Computed values

According to a Pourbaix diagram (r²SCAN, with tabulated energies of ions and oxides), Mg₂In (space group Pnma) (pH: 7) has a thermodynamic driving force for aqueous decomposition at pH 7 and a potential of 1.23 V of 5.81 eV atom⁻¹, a proportion of atoms other than O and H forming aqueous or gaseous species at 1.23 V and pH 7 of 67 % and a Pilling–Bedworth ratio for the O-containing solids formed at pH 7 and 1.23 V of 0.9.
According to a Pourbaix diagram (r²SCAN+rVV10, with tabulated energies of ions and oxides), Zr₂CdTe (space group Fm3̄m) (pH: 7) has a thermodynamic driving force for aqueous decomposition at pH 7 and a potential of 1.23 V of 6.77 eV atom⁻¹, a proportion of atoms other than O and H forming aqueous or gaseous species at 1.23 V and pH 7 of 17 % and a Pilling–Bedworth ratio for the O-containing solids formed at pH 7 and 1.23 V of 1.3.
According to a Pourbaix diagram (r²SCAN, with tabulated energies of ions and oxides), calcium sulfate (CaSO₄) (space group I222) (pH: 7) has a thermodynamic driving force for aqueous decomposition at pH 7 and a potential of 1.23 V of 0.09 eV atom⁻¹, a proportion of atoms other than O and H forming aqueous or gaseous species at 1.23 V and pH 7 of 100 % and a Pilling–Bedworth ratio for the O-containing solids formed at pH 7 and 1.23 V of 0.0.
At the a Pourbaix diagram (r²SCAN, with tabulated energies of ions and oxides) level, PtGaGe (space group F4̄3m) (pH: 7) shows a thermodynamic driving force for aqueous decomposition at pH 7 and a potential of 1.23 V of 3.37 eV atom⁻¹, a proportion of atoms other than O and H forming aqueous or gaseous species at 1.23 V and pH 7 of 33 % and a Pilling–Bedworth ratio for the O-containing solids formed at pH 7 and 1.23 V of 1.1.
According to a Pourbaix diagram (r²SCAN+rVV10, with tabulated energies of ions and oxides), SrIn₃ (space group I4/mcm) (pH: 7) has a thermodynamic driving force for aqueous decomposition at pH 7 and a potential of 1.23 V of 4.86 eV atom⁻¹, a proportion of atoms other than O and H forming aqueous or gaseous species at 1.23 V and pH 7 of 25 % and a Pilling–Bedworth ratio for the O-containing solids formed at pH 7 and 1.23 V of 1.7.